Calculated properties

[DFT (PBEsol)] Ta2Mo3 (Fmmm) (remark: without LO-TO splitting): highest optical phonon frequency at Γ = 257 cm⁻¹
[DFT (PBEsol)] orthorhombic RbAu2PS4 (I222, no. 23), on the lattice of RbAu2PSe4 (remark: without LO-TO splitting): highest optical phonon frequency at Γ = 485 cm⁻¹
[DFT (PBEsol)] tetragonal KBaSeCl (P4/mmm, no. 123) (remark: without LO-TO splitting): highest optical phonon frequency at Γ = 158 cm⁻¹
[r2SCAN meta-GGA] LaPdGe2Sn (I4mm) (remark: without LO-TO splitting): highest optical phonon frequency at Γ = 216 cm⁻¹
[DFT (PBEsol)] hexagonal Ti2ZrMoN4 (P-6m2, no. 187) (remark: without LO-TO splitting): highest optical phonon frequency at Γ = 581 cm⁻¹
[r2SCAN meta-GGA] cubic Ra2LaMoO6 (Fm-3m, no. 225), -1.5% biaxial strain in the (001) plane, other dimensions held (remark: without LO-TO splitting): highest optical phonon frequency at Γ = 786 cm⁻¹
[PET-MAD-S 1.6 (machine-learned potential)] Sn2Ge5Si (R3m) (remark: without LO-TO splitting): highest optical phonon frequency at Γ = 353 cm⁻¹
[HISS+SOC] tetragonal NaAg4Cl5 (I4/mmm, no. 139) (remark: without LO-TO splitting): highest optical phonon frequency at Γ = 199 cm⁻¹
[vdW-DF3-opt2] rhombohedral CdAl2S4 (R-3m, no. 166) (remark: without LO-TO splitting): highest optical phonon frequency at Γ = 565 cm⁻¹ [measured: CdAl2S4 (I-4): highest zone-centre phonon 446.9 cm⁻¹ (single crystal, Raman scattering at room temperature)]
[HSE06 hybrid DFT] hexagonal AgCuS (P6_3/mmc, no. 194) (remark: without LO-TO splitting): highest optical phonon frequency at Γ = 225 cm⁻¹
[DFT (PBEsol)] cubic NaLaRuH6 (F-43m, no. 216) (remark: without LO-TO splitting): highest optical phonon frequency at Γ = 1804 cm⁻¹
[r2SCAN meta-GGA] tetragonal HfZrMoIr (P4mm, no. 99) (remark: without LO-TO splitting): highest optical phonon frequency at Γ = 218 cm⁻¹
[r2SCAN meta-GGA] tetragonal Cu4As (I4/m, no. 87) (remark: without LO-TO splitting): highest optical phonon frequency at Γ = 205 cm⁻¹
[HSE06 hybrid DFT] trigonal LiInTe2 (P-3m1, no. 164), +1.5% uniaxial strain along [11-20], other dimensions held (remark: without LO-TO splitting): highest optical phonon frequency at Γ = 237 cm⁻¹
[DFT (PBEsol)] rhombohedral Sc4S (R-3m, no. 166), at 2 GPa (remark: without LO-TO splitting): highest optical phonon frequency at Γ = 373 cm⁻¹
[DFT (PBEsol)] Ga6N5As (P31m) (remark: without LO-TO splitting): highest optical phonon frequency at Γ = 641 cm⁻¹
[MACE-MPA-0+D3(BJ) (machine-learned potential)] CdI2-type VI2 (P-3m1), -3% uniaxial strain along [1-100] (remark: without LO-TO splitting): highest optical phonon frequency at Γ = 218 cm⁻¹
[HSE06 hybrid DFT] tetragonal PbPtO4 (I4_1md, no. 109), on the lattice of SnPtO4 (remark: without LO-TO splitting): highest optical phonon frequency at Γ = 843 cm⁻¹
[DFT (PBEsol)] monoclinic YAgPb2S4 (P2/m, no. 10) (remark: without LO-TO splitting): highest optical phonon frequency at Γ = 282 cm⁻¹
[HSE06 hybrid DFT] orthorhombic MoPt2 (Immm, no. 71), +1.6% biaxial strain in the (100) plane, other dimensions held (remark: without LO-TO splitting): highest optical phonon frequency at Γ = 171 cm⁻¹
[PET-OMat-S (machine-learned potential)] cubic NbRuNiAl (F-43m, no. 216) (remark: without LO-TO splitting): highest optical phonon frequency at Γ = 284 cm⁻¹
[PET-MAD-S 1.6+D3(BJ) (machine-learned potential)] triclinic SiAsS (P-1, no. 2), +2.4% uniaxial strain along [100], other dimensions held (remark: without LO-TO splitting): highest optical phonon frequency at Γ = 524 cm⁻¹
[r2SCAN meta-GGA] trigonal In4B2As3Sb3 (P3m1, no. 156) (remark: without LO-TO splitting): highest optical phonon frequency at Γ = 618 cm⁻¹
[GAM] MgK2ZnF6 (Fm-3m) (remark: without LO-TO splitting): highest optical phonon frequency at Γ = 488 cm⁻¹
[vdW-DF] cubic BaAg5 (F-43m, no. 216) (remark: without LO-TO splitting): highest optical phonon frequency at Γ = 176 cm⁻¹
[DFT (PBEsol)] monoclinic Tl2BaSn2Te4 (C2/m, no. 12), +1.5% uniaxial strain along [010] (remark: without LO-TO splitting): highest optical phonon frequency at Γ = 144 cm⁻¹
[vdW-DF-cx] trigonal TlSiTe3 (P-31m, no. 162) (remark: without LO-TO splitting): highest optical phonon frequency at Γ = 452 cm⁻¹
[PET-MAD-S 1.6 (machine-learned potential)] rhombohedral LaTlS2 (R-3m, no. 166) (remark: without LO-TO splitting): highest optical phonon frequency at Γ = 233 cm⁻¹
[HSE06 hybrid DFT] triclinic CuV2O6 (P-1, no. 2), +0.5% uniaxial strain along [001] (remark: without LO-TO splitting): highest optical phonon frequency at Γ = 1041 cm⁻¹
[DFT (PBEsol)] tetragonal Zr3GeO8 (I-42m, no. 121), +2% biaxial strain in the (110) plane (remark: without LO-TO splitting): highest optical phonon frequency at Γ = 732 cm⁻¹
[DFT (PBEsol)] Ba4PI4Br (C2/m), -0.8% biaxial strain in the (100) plane (remark: without LO-TO splitting): highest optical phonon frequency at Γ = 195 cm⁻¹
[PET-OMat-S (machine-learned potential)] PdNi5 (P-6m2) (remark: without LO-TO splitting): highest optical phonon frequency at Γ = 284 cm⁻¹